DFT results

[OFR2] Hf2CrIn (space group P4/mmm, #123): volume = 19 Å³/atom
[PBEsol] V3Ir5 (space group Amm2, #38): density of states within about 0.2 eV of the Fermi level = 0.784 states/eV per atom, shear modulus (Hill average) = 174.8 GPa, Young's modulus (Hill average) = 444.8 GPa, Poisson's ratio (Hill average) = 0.272, longitudinal speed of sound in a polycrystal = 5.719 km/s, transverse speed of sound in a polycrystal = 3.199 km/s
[r2SCAN] YCu4Ag (space group F-43m, #216), on the lattice of YPd4Ag: lowest optical phonon at the zone centre (negative if imaginary) = 64.96 cm⁻¹, electron-phonon coupling constant λ = 0.569, electrons' mean free path at 300 K = 4.397 nm
[SOGGA] CdSiN2 (space group I-42d, #122): calculated band gap = 1.8 eV
[PBEsol] Sn5SSe3Te (space group R3m, #160), -1.5% uniaxial strain along [0001]: volume = 26 Å³/atom
[HSE06] MgSiP2 (magnesium silicon diphosphide) (space group Pna2_1, #33): calculated smallest direct gap = 2.677 eV; vs observed: MgSiP2 (chalcopyrite, I-42d): band gap = 2.34 eV (UV-vis-NIR transmittance)
[optB88-vdW] Li3Zn (space group P-6m2, #187): density of states within about 0.2 eV of the Fermi level = 0.374 states/eV per atom, mean Fermi velocity = 8.140 10⁵ m/s
[PBEsol] SrZnInGe2 (space group Imm2): density of states within about 0.2 eV of the Fermi level = 0.298 states/eV per atom, shear modulus (Hill average) = 24.79 GPa, Young's modulus (Hill average) = 64.76 GPa, Drude plasma energy (mean over directions) = 5.024 eV, resistivity times mean free path, ρλ (mean over directions) = 18.32 10⁻¹⁶ Ω m², Poisson's ratio (Hill average) = 0.306
[vdW-DF3-opt2] AgGaSTe (space group I2_12_12_1, #24): volume = 26 Å³/atom
[PBEsol+SOC] FeCd2Ag (space group P4/mmm, #123): calculated band gap = 0.0 eV
[LDA] NiWF6 (space group R-3, #148): lowest optical phonon at the zone centre (negative if imaginary) = 148.5 cm⁻¹
[PBEsol] Hf4Au4InGa3 (space group P-43m), at 3 GPa: calculated smallest direct gap = 0.530 eV
[HSE06] KInS (space group Pnma, #62): volume = 28 Å³/atom
[mBEEF] B2NP (space group P-4m2, #115): formation energy = -0.4 eV/atom
[HSE06] Cs6B2S5O (space group Pm, #6) (remark: doubtful: it includes the strain energy of another functional's geometry): formation energy = -1.3 eV/atom
[r2SCAN+SOC] Ti2B (space group R3m): volume = 13 Å³/atom